r²SCAN run on AlCuSe2 in P-42c finished: ΔHf = -0.7 eV/atom
r²SCAN run on LaZrGe3 in P63/mmc finished: net spin moment = 0.0 μB/atom
r²SCAN run on AuRbS in Pmma finished: ΔHf = -0.8 eV/atom
r²SCAN run on Tl2HgSnSe4 in I-42m, temperature: 300, carriers: holes, doping: 19 finished: μh (AMSET, 300 K, second-best axis) = 27 cm²/Vs, fraction of hole scattering due to polar phonons in the pure crystal at room temperature = 96 %, inverse hole lifetime due to polar phonons in the impurity-free crystal at room temperature = 156.5 per ps, μh (p = 10¹⁹ cm⁻³, 300 K, AMSET) = 51 cm²/Vs, σ (p = 10¹⁹ cm⁻³, 300 K, AMSET) = 82 S/cm, DP constant for holes = 4.3 eV
r²SCAN run on Ti2Fe2Sr4O11 in Cc finished: largest atomic magnetic moment = 3.74 Bohr magnetons, magnetic polarization J = 0.00 T, energy by which FM order is favored over the best competing order = -245 meV per magnetic atom
r²SCAN run on double perovskite AgTlCs2Cl6 finished: volumetric mass density = 4.40 g/cc, E_compound − E_competing phases = -26 meV atom⁻¹, E_coh per atom = 2.90 eV/atom
r²SCAN run on Ac7B2N9 in P3 finished: atomic volume = 18 A^3/atom
PBEsol, Reuss's bound at 300 K run on BaRh3O6 in Cmcm finished: PBEsol-calculated K_Reuss at room temperature = 94 GPa
a Pourbaix diagram (r2SCAN+rVV10, with tabulated energies of ions and oxides) run on orthorhombic Bi2Se3 finished: maximum fraction of atoms other than O and H dissolved or released as gas at pH 1 between −0.7 and 0.7 V = 100 %, volume of oxygen-bearing solid products relative to the original volume at the maximum Pourbaix decomposition energy (pH 1, −0.7 to 0.7 V) = 0.0, maximum Pourbaix decomposition energy at pH 1 from −0.7 to 0.7 V = 0.71 eV/atom
r²SCAN run on CoNiPr2O6 in R-3 finished: atomic volume = 11 A^3/atom
HSE06 run on MgP2O4F4 in I-4 finished: theoretical smallest direct gap = 7.77 eV
r2SCAN+rVV10 run on Li4TiS4 in Cmcm finished: volumetric mass density = 1.98 g/cc, E_compound − E_competing phases = 65 meV atom⁻¹, E_coh per atom = 4.12 eV/atom
r²SCAN run on Rh5Sc3B2 in P4/mbm finished: atomic volume = 14 A^3/atom; vs experiment: volume 13.68 Å³/atom (diffraction)
r²SCAN run on NaLu5C2O4 in C2/m finished: theoretical band-gap energy = 0.0 eV
optB86b-vdW run on GaI2Br in C2/m finished: atomic volume = 40 A^3/atom
PET-MAD, by heating in classical dynamics run on WVTlO6 in Ima2, temperature: 1200 finished: onset temperature of the first change in average crystal symmetry in MD heating runs using a universal machine-learning potential = 262 K